formula & space group & case & lab value & method & result \\
\hline
TaScSr$_{2}$O$_{6}$ & No. 14 & - & - & DFT-r2SCAN & shear modulus 91 GPa; Young's modulus 231 GPa \\
Fe$_{4}$ThB & No. 191 & - & - & DFT-r2SCAN & formation energy -0.12 eV/atom \\
SrV3O7 & Pmmn & - & volume 13.48 Å³/atom (315 K, diffraction) & r2SCANh & volume 13.5 Å³/atom \\
MgSb$_{2}$O$_{6}$ & No. 12 & - & MgSb2O6 (P42/mnm): band gap 4.05 eV (powder, UV-vis diffuse reflectance) & DFT-HSE06 & computed least direct gap 3.18 eV \\
Al$_{3}$Cu$_{7}$Ca$_{2}$ & No. 10 & - & - & DFT-r2SCAN & shear modulus 47 GPa; Young's modulus 122 GPa \\
Sb$_{2}$S & No. 12 & - & - & vdW-DF-cx & volume 28.9 Å³/atom \\
chalcopyrite CdGeAs2 & I-42d & (100) surface & - & r2SCAN+rVV10 & surface energy 0.80 J/m2 \\
MnNbOF5·4H2O & P21, No. 4 & - & - & r2SCAN+rVV10 & formation energy -1.91 eV/atom \\